Calculated properties

We ran DFT-PBEsol on PdPtSbPb (P3m1) and found that its density of states within about 0.2 eV of the Fermi level is 0.484 states/eV per atom and its mean Fermi velocity is 7.293 10⁵ m/s.
When Sr2PbRuO6 (I4/m) is calculated with DFT-PBE, the formation energy is -1.8 eV/atom.
When spinel cadmium chromium sulfide (Fd-3m, no. 227) (+2.25% biaxial (001) strain at constant perpendicular cell length) is calculated with DFT-PBE, the largest spin moment on one atom is 2.765 μB, the energy relative to the unstrained cell is 10.54 meV/atom and the mean in-plane stress, positive in tension is 3.655 GPa. When unstrained CdCr2S4 (normal cubic spinel, Fd-3m) is measured, the ordered moment is 3 μB (single crystal, for Cr, 2 K, SQUID magnetometry).
When a 2D form of HfSTe (biaxial strain ε∥ = -1%) is calculated with DFT-PBEsol, the density of states within about 0.2 eV of the Fermi level is 0.266 states/eV per atom, the energy relative to the unstrained cell is 2.233 meV/atom and the mean in-plane stress, positive in tension is -0.723 N/m.
When monoclinic Co2Ni2GeSi3 (Pm, no. 6) (in the Co2Pt2GeSi3 lattice) is calculated with revPBE, the density of states within about 0.2 eV of the Fermi level is 0.363 states/eV per atom.
When rhombohedral CsLiTaNbO6 (R3m, no. 160) is calculated with DFT-PBEsol, the density is 6.316 g/cm³, the mean distance to the nearest neighbour is 1.997 Å, the lattice constant a is 5.695 Å, the lattice constant c is 14.31 Å and the mean distance from the Cs site to its 12 nearest neighbours is 2.877 Å.
We ran GFN1-xTB (tight binding) on In2Ga3P5 (R3m) (at 4 GPa) and found that its lowest optical phonon at the zone centre (negative if imaginary) is 30.48 cm⁻¹.
We ran LDA (VWN) on anti-CdI2-type disilver fluoride and found that its density of states within about 0.2 eV of the Fermi level is 0.125 states/eV per atom.
When monoclinic GeSi2N4 (Pm, no. 6) (+1.5% [010] uniaxial strain, lateral dimensions fixed) is calculated with DFT-PBE, the uniaxial stress, positive in tension is 6.812 GPa.
When rhombohedral Li2TaNbO6 (lithium tantalum niobium oxide) (R3, no. 146) (+2.4% biaxial (0001) strain at constant perpendicular cell length) is calculated with HSE06@PBE, the calculated smallest direct gap is 5.486 eV.
We ran DFT-PBEsol on orthorhombic HfZrW2P4 (hafnium zirconium tungsten phosphide) (Pmm2, no. 25) (under biaxial strain of -2.25% in the (010) plane) (remark: doubtful) and found that its density of states within about 0.2 eV of the Fermi level is 0.132 states/eV per atom.
We ran HSE06+D3(BJ)-ATM on tetragonal Ga2PN (P-4m2, no. 115) (2 GPa) and found that its calculated band gap is 0.3 eV.
When trigonal ordered Ga0.5Al0.5N (P3m1, no. 156) is calculated with DFT-PBEsol, the volume is 11 Å³/atom.
When rutile (titania) is calculated with PBE+U, the volume is 11 Å³/atom. Experiment gives it a volume of 10.38 Å³/atom (diffraction).
We ran EAM (force field) on C15 ZrMo2 (Fd-3m) and found that its volume is 18 Å³/atom. Experiment gives ZrMo2 (Fd-3m) a volume of 18.15 Å³/atom (diffraction).
We ran SevenNet-l3i5 (machine-learned potential) on orthorhombic CdHgZnS3 (cadmium mercury zinc sulfide) (Imm2, no. 44) and found that its bulk modulus is 56 GPa.
When anti-NiAs-type niobium mononitride is calculated with DFT-PBE, the density of states within about 0.2 eV of the Fermi level is 0.205 states/eV per atom and the mean Fermi velocity is 4.499 10⁵ m/s.
We ran DFT-PBEsol on rhombohedral Bi3Sb (bismuth antimonide) (R3m, no. 160) and found that its calculated band gap is 0.0 eV.
When hexagonal TmAgGe (thulium silver germanide) (P-62m, no. 189) (under biaxial strain of -4.5% in the (0001) plane) is calculated with DFT (LDA), the lattice constant a is 6.593 Å, the lattice constant c is 4.370 Å, the density is 10.58 g/cm³, the mean distance to the nearest neighbour is 2.663 Å, the shortest distance from Ge to its first shell of neighbours is 2.553 Å and the longest distance from Ge to its first shell of neighbours is 2.934 Å. Experiment gives unstrained TmAgGe (P-62m) a = 7.056, c = 4.145 Å (powder X-ray diffraction at room temperature).
When tetragonal SrCaHf2O6 (strontium calcium hafnium oxide) (I-42m, no. 121) is calculated with DFT-PBEsol, the volume is 13 Å³/atom.
We ran DFT (r2SCAN) on monoclinic SnO2 (stannic oxide) (C2/c, no. 15) and found that its density is 5.152 g/cm³, its mean distance to the nearest neighbour is 1.966 Å, its lattice constant a is 9.811 Å, its lattice constant b is 5.531 Å, its lattice constant c is 7.319 Å and its β of the conventional cell is 102.0 °. In experiments on SnO2 (cassiterite, P42/mnm), the density is 7 g/cm³ (synthetic).
When rhombohedral ordered Cd0.5Hg0.5S (R3m, no. 160) (under biaxial strain of -1.2% in the (0001) plane) is calculated with Stillinger-Weber (force field), the energy relative to the unstrained cell is 2.849 meV/atom and the mean in-plane stress, positive in tension is -1.554 GPa.
When hexagonal intermetallic Cd2Bi (P63/mmc, no. 194) (6 GPa) is calculated with DFT-PBE (remark: doubtful), the density of states within about 0.2 eV of the Fermi level is 0.445 states/eV per atom.
When tetragonal potassium hexafluoroantimonate(V) (P42/mcm, no. 132) (2.5 GPa) is calculated with revTPSS, the mean electron effective mass is 0.95 m_e.